DFT results

Q: What does DFT-HSE06 give for Hg₂Mg₃S₅ (R3m)?
A: The formation energy per atom is -1.0 eV atom⁻¹.

Task: estimate the PET-MAD-S 1.6 (machine-learned potential) result for Na2Pt3Te4 (Fmmm).
Answer: formation energy per atom -0.5 eV atom⁻¹

Task: estimate the DFT-PBEsol result for NbNi₃ (Pmmn) (remark: without LO-TO splitting).
Answer: highest-frequency Γ mode without LO–TO splitting 271 cm⁻¹

Q: What does DFT-r2SCAN give for Ag₃V (Pm-3m) (on the lattice of VPd3) (remark: without LO-TO splitting)?
A: The highest-frequency Γ mode without LO–TO splitting is 266 cm⁻¹.

Task: estimate the r2SCAN+SOC result for GeMgV (P4/nmm) (at 4 GPa).
Answer: DOS near E_F (about ±0.2 eV) 0.505 states/eV per atom

Q: What does DFT-r2SCAN give for BaGe₂PdSi (I4mm) (+2% biaxial strain in the (100) plane)?
A: The mean atomic volume is 22 Å^3/atom.

Q: What does DFT-r2SCAN give for α-Sn (Fd-3m) (-1% biaxial strain in the (111) plane)?
A: The DOS near E_F (about ±0.2 eV) is 0.029 states/eV per atom, the strain energy E_s is 2.180 meV per atom and the mean in-plane stress (negative in compression) is -0.992 GPa.

Task: estimate the MACE-MPA-0 (machine-learned potential) result for Ir₂NbPt (P4/mmm).
Answer: mean atomic volume 15 Å^3/atom

Q: What does TASK give for Cd₅S₂Te₃ (I-4m2)?
A: The average electron effective mass is 0.15 m_0.

Q: What does DFT-PBEsol give for PbSnO3 (R-3c)?
A: The formation energy per atom is -1.5 eV atom⁻¹.

Task: estimate the DFT-PBEsol result for BiLiMg (P6₃mc) (remark: doubtful: the gap is so narrow that the bands may be crossed or inverted).
Answer: calculated electronic band gap 0.1 eV
As measured, BiLiMg (antifluorite type, F-43m) has a band gap of 0.4 eV.

Task: estimate the HSEsol+SOC result for TaW2 (Cmcm).
Answer: mean atomic volume 16 Å^3/atom

Q: What does DFT-PBEsol give for AgAl₃Co₂ (P4/mmm)?
A: The DOS near E_F (about ±0.2 eV) is 0.517 states/eV per atom, the modulus of rigidity (Hill average) is 68.18 GPa, the VRH-averaged elastic modulus E is 177.8 GPa, the second-order elastic constant C11 is 262.4 GPa, the second-order elastic constant C12 is 91.91 GPa and the second-order elastic constant C13 is 128.6 GPa.

Q: What does PET-OMat-S (machine-learned potential) give for AsPZr (P4/nmm)?
A: The modulus of rigidity (Hill average) is 53.59 GPa, the VRH-averaged elastic modulus E is 138.4 GPa, the second-order elastic constant C11 is 176.7 GPa, the second-order elastic constant C12 is 78.73 GPa, the second-order elastic constant C13 is 61.04 GPa and the second-order elastic constant C33 is 244.6 GPa.

Q: What does DFT-PBEsol give for Pb2MgSSe2 (Imm2)?
A: The frequency of the lowest Γ-point optical mode (negative values denote imaginary frequencies) is 39.96 cm⁻¹.

Q: What does DFT-HSE06 give for YAlC (Cmcm)?
A: The K_0 is 108 GPa.

Q: What does SCAN give for Sr2Mg2SiGe (P4mm) (-0.75% uniaxial strain along [110])?
A: The mean atomic volume is 26 Å^3/atom.

Task: estimate the DFT-HSE06 result for AsFr₄PZn (R3m).
Answer: calculated electronic band gap 0.8 eV

Q: What does vdW-DF-cx give for IrAu3 (Pm-3m) (on the lattice of IrPd3)?
A: The average v_F is 4.465 10⁵ m/s.

Q: What does HSE06+D3(BJ) give for AuO2F6 (P-1) (at 2 GPa)?
A: The mean atomic volume is 13 Å^3/atom.
In experiments on AuO2F6 (P-1) at ambient pressure, the volume is 13.27 Å³/atom (diffraction).

Q: What does DFT-HSE06 give for ferroelectric LiTaO3 (R3c)?
A: The mean atomic volume is 11 Å^3/atom.
As measured, LiTaO3 (R3c) has a volume of 10.57 Å³/atom (293 K, diffraction).

Task: estimate the DFT-PBEsol result for As₄Ru (P-1).
Answer: polycrystalline shear wave velocity 3.223 km/s and Debye characteristic temperature from elastic data 401.1 K

Task: estimate the DFT-PBEsol result for MoNiRu₂ (P-6m2) (at 6 GPa).
Answer: e-ph resistivity at 300 K (I ∥ ab) 20.51 uOhm cm, phonon-limited electrical resistivity ρ_c at 300 K 26.70 uOhm cm, electron-phonon coupling strength λ 0.699 and conduction-electron mean free path at 300 K 2.921 nm

Q: What does DFT (LDA) give for Ti3Mo3IrCu (R3) (remark: doubtful: it includes the strain energy of another functional's geometry)?
A: The formation energy per atom is -0.3 eV atom⁻¹.